DFT-r2SCAN predicts that Zr$_{2}$Hf$_{3}$Si$_{4}$(100) surface in P2$_{1}$/c has a surface energy of 1.8 J/m².

r²SCAN+rVV10 predicts that FeNb$_{8}$ in Fmmm has a ρλ product of 10.8 10⁻¹⁶ Ω m², a ρλ along the best axis of 10.2 10⁻¹⁶ Ω m², a product of bulk resistivity and mean free path along the least favourable axis of 11.4 10⁻¹⁶ Ω m² and a degree of current spin polarization (negative when minority-spin dominated) of 0.00 %.

PBE0 predicts that AlScCO in R$\bar{3}$m has a heat of formation of -1.9 eV/atom.

r²SCAN+U with the gap of HSE06, with independent particles predicts that MnGaB$_{2}$O$_{6}$ in P$\bar{1}$ has a 365 nm k value of the film of 0.04 and a film refractive index at 365 nm of 2.07.

r²SCAN+rVV10 predicts that MgCaBaP$_{2}$ in Cmc2$_{1}$ has a magnetization M of 0.0 μB per atom.

r²SCAN+D4 predicts that α-As$_{2}$Te$_{3}$ in C2/m has a heat of formation of 0.0 eV/atom. Experiment gives As2Te3 (C2/m) a formation enthalpy of -37.656 kJ/mol (298.15 K).

DFT-r2SCAN gives SnNiHf half-Heusler a lattice thermal conductivity along the a axis at 300 K from the Boltzmann transport equation with r2SCAN of 19.05 W/(m·K), a lattice thermal conductivity along the b axis at 300 K (BTE, r2SCAN) of 19.05 W/(m·K), a lattice thermal conductivity along the c axis at 300 K (BTE, r2SCAN) of 19.05 W/(m·K), a mean free path above which phonons carry half of the heat at 300 K (Boltzmann transport, r²SCAN) of 75.4 nm, an average LTC at 300 K excluding isotope scattering, from r2SCAN Boltzmann transport calculations of 19.96 W/(m·K) and a four-phonon contribution to the total scattering rate of heat-carrying phonons at 300 K (r2SCAN) of 3.46 %. In the lab, SnNiHf (F-43m) shows a thermal conductivity of 6.7 W/(m K) (300 K) and a thermal conductivity of 6.7 W/(m K) (half-Heusler, 298 K).

DFT-r2SCAN gives Pd$_{4}$Pr$_{3}$Ge$_{4}$(103) surface in Immm a work function φ of 3.2 eV.

DFT-r2SCAN gives the (100) surface of NbO in Pm-3m a surface energy of 1.7 J/m².

DFT-r2SCAN gives the (331) surface of MgCr2O4 in Fd-3m a surface energy of 2.2 J/m².

DFT-r2SCAN predicts that Ga$_{2}$Zr$_{2}$Sc(211) surface in P4/mbm has a surface energy of 1.7 J/m².

DFT-r2SCAN gives BiZrO4 in P-1 a heat of formation of -2.4 eV/atom.